First-principles data

HfMoCN (P3m1)
functional: MACE-MPA-0 (machine-learned potential)
remark: doubtful: it relaxed to a cell whose proportions differ from the given one's by over 8%
cell volume per atom: 11 Å³ per atom

In2GaAs2Sb (P-3m1)
functional: MACE-MPA-0 (machine-learned potential)
cell volume per atom: 24 Å³ per atom

ScAgOS (I-4m2)
functional: SevenNet-0 (machine-learned potential)
cell volume per atom: 16 Å³ per atom

B3NP2 (P3m1), +1.5% uniaxial deformation along [11-20]
functional: GFN1-xTB (tight binding)
cell volume per atom: 10 Å³ per atom

TmAgGe (P-62m), -1.5% biaxial strain in the (0001) plane
functional: LDA
cell volume per atom: 19 Å³ per atom

Sr2ZrTiO6 (P4mm)
functional: PBEsol
cell volume per atom: 13 Å³ per atom

Ba2FeI6 (Fm-3m)
functional: LDA
cell volume per atom: 32 Å³ per atom

Sr2WO5 (Pnma), +3% biaxial strain parallel to (001)
functional: MACE-MPA-0 (machine-learned potential)
cell volume per atom: 15 Å³ per atom

FeCoO2 (P4/mmm), +0.75% biaxial strain parallel to (001)
functional: PBEsol
remark: not the ground state
cell volume per atom: 9 Å³ per atom

LaRu3Si2 (P6/mmm)
functional: PBEsol
cell volume per atom: 16 Å³ per atom
measured: LaRu3Si2 (P63/m): volume 16.55 Å³/atom (diffraction)

CdSnPAs (R3m), -2.4% uniaxial deformation along [0001]
functional: PBEsol
cell volume per atom: 27 Å³ per atom

Si2N2O (Cmc21)
functional: PBE+D3(BJ)
cell volume per atom: 12 Å³ per atom
measured: volume 11.76 Å³/atom (diffraction)